Simulation summary

Task: estimate the SevenNet-l3i5 (machine-learned potential) result for COV2 [R-3m, No. 166].
Answer: lowest optical phonon frequency at Γ (imaginary shown as negative) 240.4 cm⁻¹

Task: estimate the r²SCAN result for the point defect Sb_Sn (site 1 of 2) in ordered Sn0.75Ge0.25O2 [C2/m, No. 12] (substitution level 1/12) (remark: doubtful).
Answer: ΔE_sub 1.81 eV

Task: estimate the GGA-PBEsol result for AlAs6In5 [Pmm2, No. 25].
Answer: transverse sound velocity vt of the polycrystalline aggregate 2.277 km/s and Debye temperature ΘD from the average sound velocity 251.3 K

Task: estimate the HSE06@PBE result for the (010) surface of N4Si2Sn [P21/m, No. 11] (6.1 Å thick).
Answer: electron affinity χ 4.88 eV

Task: estimate the DFT-LDA result for ε-OTi.
Answer: cell parameter a 4.924 Å, c-axis length 2.810 Å, ρ 5.393 g/cm³, average nearest-neighbor distance ⟨dNN⟩ 1.985 Å and min. internuclear distance 1.945 Å
When it is measured, a = 4.994, c = 2.877 Å (single crystal, X-ray diffraction). When OTi (Fm-3m) is measured, the density is 4.92 g/cm³ (crystal contains vacancies, below X-ray density, mass and volume).

Task: estimate the GGA-PBE result for the (110) surface of cubic Li2S (4.0 Å thick).
Answer: electron affinity χ 1.79 eV

Q: What does DFT-LDA give for an isolated sheet of 2H-MoTe2 (1-layer) (remark: doubtful: it includes the strain energy of another functional's geometry)?
A: The formation energy per atom is -0.24 eV/atom.

Task: estimate the GGA-PBEsol result for the (0001) surface of Bi3Pt2Sb [R-3, No. 148] (7.9 Å thick).
Answer: workfunction 4.14 eV

Task: estimate the r²SCAN result for NaCl-type LaSe.
Answer: average DOS within approximately ±0.4 eV of the Fermi level 0.588 states/eV per atom

Q: What does DFT-LDA give for the (001) surface of SnTe2 [Pa-3, No. 205] (7.5 Å thick)?
A: The electron affinity χ is 4.04 eV.

Q: What does r2SCAN0 give for ordered Mg0.25Cd0.75O [P-43m, No. 215]?
A: The computed VBM–CBM gap is 2.81 eV.

Q: What does GGA-PBE give for VNbMo2O10 [P4mm] (remark: doubtful)?
A: The average DOS within approximately ±0.4 eV of the Fermi level is 0.251 states/eV per atom and the spin polarisation near the Fermi level is -8.55 %.

Q: What does HSE03 give for a (11-20)-oriented slab of ordered Hg0.5Cd0.5Se (thickness: approx. 9 Å)?
A: The computed direct band gap is 1.647 eV.

Task: estimate the GGA-PBE result for the (100) surface of NbO4Ti [Cmmm, No. 65] (13.4 Å thick).
Answer: workfunction 4.73 eV

Task: estimate the GGA-PBEsol result for the (001) surface of beta-tin Si [I41/amd, No. 141] (5.3 Å thick).
Answer: computed VBM–CBM gap 0.00 eV
When bulk Si (Fd-3m) is measured, the band gap is 1.11 eV (298 K).

Q: What does MACE-MPA-0 (machine-learned potential) give for a neutral P-on-Ta antisite (site 1 of 3) in TaNbP2 [Cm] (36-atom cell, from the pure elements)?
A: The E_f is 2.98 eV.

Task: estimate the GGA-PBEsol result for the (001) surface of ordered Hf0.5Zr0.5O2 [P21, No. 4] (10.6 Å thick).
Answer: electron affinity χ 0.98 eV

Q: What does vdW-DF-cx give for an isolated sheet of ordered GeS0.5Se0.5 [Pmc21, No. 26] (thickness of 2 layers) (remark: doubtful)?
A: The electron affinity χ is 3.43 eV.

Task: estimate the r2SCAN+rVV10 result for an isolated sheet of ordered Mg0.5Zn0.5I2 [P2/m, No. 10] (1-layer).
Answer: direction-averaged hole mass mh (harmonic mean) 0.516 m₀

Q: What does AM05 give for ordered In0.5Ga0.5N [P3m1, No. 156] (remark: doubtful: the result may have an error that comes from the set-up or the analysis)?
A: The computed max. energy gap near EF is 0.438 eV.
Experimentally, In0.5Ga0.5N (alloy, wurtzite, P63mc) has a band gap of 1.75 eV (film, 295 K, optical absorption).

Q: What does GGA-PBEsol give for Co2Cu3 [Immm, No. 71]?
A: The formation energy per atom is 0.17 eV/atom.

Task: estimate the GGA-PBEsol result for the point defect Ge_Sb (site 1 of 2) in EuMg4Sb4Sr [P2/m, No. 10] (25% Ge-doped).
Answer: cell parameter a 7.553 Å, b 4.587 Å, c-axis length 8.024 Å, average of the 4 shortest interatomic distances from the doping site 2.727 Å and atomic volume change ΔΩ/Ω0 -4.176 %

Q: What does GGA-PBE give for the (001) surface of Ge2Hf [Cmcm, No. 63] (5.6 Å thick)?
A: The workfunction is 4.11 eV.

Q: What does PBE+D3 give for the (001) surface of carobbiite (FK) (21.2 Å thick) (remark: doubtful: it includes the strain energy of another functional's geometry)?
A: The surface formation energy is 0.32 J/m2.

Task: estimate the GGA-PBEsol result for the (11-20) surface of In2NP [P3m1] (7.6 Å film).
Answer: ionization potential (IP) 5.27 eV

Q: What does GGA-PBE give for the (101) surface of RhCo2Pt3 [P4/mmm] (10.6 Å film)?
A: The surface formation energy is 2.00 J/m2.

Task: estimate the PET-OMat-S (machine-learned potential) result for the (110) surface of PdPtSi2 [Pmc21, No. 26] (9.2 Å thick).
Answer: surface formation energy 1.01 J/m2

Task: estimate the GGA-PBE result for Ni3GeSi2 [Pmmn].
Answer: average DOS within approximately ±0.4 eV of the Fermi level 0.308 states/eV per atom, Hill-averaged shear modulus GH 56.85 GPa, isotropic Young's modulus in the Voigt–Reuss–Hill (VRH) scheme 152.2 GPa, Poisson's ratio νH in the Hill approximation 0.339, longitudinal wave velocity of the polycrystalline aggregate 5.831 km/s and transverse sound velocity vt of the polycrystalline aggregate 2.877 km/s

Task: estimate the PET-MAD-S 1.6+D3(BJ) (machine-learned potential) result for P substituting for S in Cd4Se3S [P-43m] (1 in 4).
Answer: ΔE_sub 2.10 eV

Q: What does PET-OMAD-S (machine-learned potential) give for Ge3SSe3Sn3Te2 [Amm2, No. 38] (remark: doubtful: the cell and its end members may not have kept one structure)?
A: The E_mix (ref. SnGeSeTe and SnGeSeS, both Amm2) is 13.63 meV/atom.

Task: estimate the DFT-LDA result for the (100) surface of CuMgP [Pnma, No. 62] (6.5 Å thick).
Answer: workfunction 2.64 eV

Q: What does DFT-LDA give for ordered HgTe0.75S0.25 [P-43m, No. 215]?
A: The compression modulus is 50 GPa.